According to r²SCAN, Ga7AlAs8 in F-43m has an elastic constant (C11) of 117 GPa, an elastic constant (C12) of 50.7 GPa and an elastic constant (C44) of 60.0 GPa.

According to r2SCAN+rVV10, ordered EuI$_{1.5}$Br$_{0.5}$ in P3m1, #156 has a bulk modulus of 14 GPa.

According to r2SCAN+U, Co$_2$Fe$_3$P$_6$TeO$_{24}$ in P1, #1 has a net magnetic moment of 0.06 μB per atom.

According to r²SCAN, Pt5Sn in Cmmm has an elastic constant (C11) of 277 GPa, an elastic constant (C12) of 211 GPa, an elastic constant (C13) of 212 GPa, an elastic constant (C22) of 289 GPa, an elastic constant (C23) of 216 GPa and an elastic constant (C33) of 285 GPa.

At the HSE level, CuTa$_2$O$_6$ (copper(II) tantalate) in Pmmm, #47 shows a calculated band gap of 3.23 eV. As measured, CuTa2O6 (phase not stated) has a band gap of 2.4 eV (approximate).

At the r²SCAN level, CoGa in P21 shows a volume of 12.3 Å³ per atom. When CoGa (Pm-3m) is measured, the volume is 11.92 Å³/atom (diffraction).

At the r2SCAN shifted to the HSE06 gap with spin–orbit coupling level, ZnIn2Te4 in I-42m shows a calculated onset above band gap of 0.16 eV, an onset of direct absorption at 10 per μm of 2.30 eV, a direct absorption at 589 nm of 5.8 per μm and an efficiency of an ideal solar cell 0.5 μm thick by direct absorption of 28.1 %.

According to r²SCAN, Ni$_7$AlSi$_2$ in I4/mmm, #139 has a states at the Fermi level of 0.36 per eV per atom.